Computed values

Formula, Space group, System, Functional, Remark, Electron affinity [eV], observed
Hg3Cd2SeTe4, Imm2, "(100) facet, film thickness 6.8 Å", DFT-PBEsol, -, 4.12, -
In2SeS, R3m, "sheet, 4 layers", r2SCAN+D3(BJ), doubtful, 4.51, -
rubidium hexafluoroarsenate, R-3, "(11-20) facet, film thickness 11.4 Å", LAK, -, 3.38, -
2H-tungsten disulphide, P63/mmc, "atomically thin sheet, 4L", r2SCAN+rVV10, -, 4.10, "WS2 (R3m): electron affinity = 3.62 eV (film, 1 layer, inverse photoemission with UPS)"
Sc3C2F, P-3m1, "(11-20) facet, film thickness 9.9 Å", DFT-HSE06, -, 2.32, -
rock-salt BaTe, Fm-3m, "(110) surface, 7.4 Å film", DFT-PBEsol, -, 2.75, "BaTe (cubic, Fm-3m): electron affinity = 1.43 eV (298 K)"
Mg2AsI, R3m, "(11-20) surface, 8.8 Å film", LAK, -, 3.42, -
Ge5STe4, Cm, "(010) facet, film thickness 4.1 Å", DFT-HSE06, -, 3.86, -
Ga2TeSe, P3m1, "atomically thin sheet, 4L", HSE06@PBE, -, 3.82, -
AlGaN2, Cm, "(010) facet, film thickness 6.3 Å", PBE0@PBE, -, 2.94, -
scheelite-type yttrium arsenate, -, "(001) facet, film thickness 11.1 Å", vdW-DF, -, 3.35, -
ZrGeO4, I-4m2, "(100) surface, 3.9 Å film", DFT-PBE, -, 4.51, -
WSSe, P-3m1, "atomically thin sheet, layer number N = 1", DFT-PBE, doubtful, 3.13, -
cesium hexaiodostannate double perovskite, -, "(111) facet, film thickness 20.0 Å", DFT-PBE, -, 5.42, -
NaSbTe2, R-3m, "(11-20) facet, film thickness 10.9 Å", DFT-PBEsol, -, 4.02, -
Al3Ga2InTe6, -, atomically thin sheet, DFT (LDA), doubtful, 3.68, -
GaAl3As3Bi, R3m, "(11-20) facet, film thickness 8.3 Å", DFT-PBEsol, -, 4.17, -
InGa2Al2As5, Cm, "(010) surface, 8.2 Å film", DFT-PBE, -, 3.96, -
CaSrSbI, P4/mmm, "(110) facet, film thickness 16.5 Å", PBE+D3(BJ), -, 3.17, -
In2PAs, R3m, "(11-20) surface, 8.5 Å film", DFT (LDA), -, 4.03, -
GaInS2, R3m, "atomically thin sheet, layer number N = 1", r2SCAN+rVV10, doubtful, 4.04, -
Al2PSb, P3m1, "(11-20) facet, film thickness 8.2 Å", revPBE, -, 3.75, -
molybdenum disulphide, -, "neutral sulfur antisite on the molybdenum site in a sheet, 36-atom simulation cell, biaxially strained in-plane by -2.4%", RPBE, -, 4.83, -
SiGeN2O, P21, "(100) facet, film thickness 19.1 Å", DFT (LDA), -, 3.86, -